Calculated properties

Crystal & Symmetry & System & Method & Remark & Maximum zone-center phonon frequency (no LO-TO splitting) [1/cm] & experiment \\
\hline
InN & F$\bar{4}$3m, no. 216 & biaxial ε$_∥$ = -2.4%, (001) plane & PBEsol & without LO-TO splitting & 486 & InN (F-43m): highest zone-centre phonon = 457 cm⁻¹ (film, Raman scattering) \\
CoSiV & F$\bar{4}$3m, no. 216 & - & PET-OMat-S (machine-learned potential) & without LO-TO splitting & 356 & - \\
BiGeInSe$_4$ & I$\bar{4}$m2, no. 119 & - & PET-OMat-S (machine-learned potential) & without LO-TO splitting & 143 & - \\
BaO$_6$SrTa$_2$ & P4/mmm, no. 123 & - & SevenNet-l3i5 (machine-learned potential) & without LO-TO splitting & 603 & - \\